We ran EAM (force field) on AgAl (Cmmm) (at 10 GPa) (remark: doubtful: it relaxed to a cell whose proportions differ from the given one's by over 8%) and found that its volume is 16 Å³ per atom. In the lab, AgAl (R-3m) at ambient pressure shows a volume of 17.18 Å³/atom (diffraction).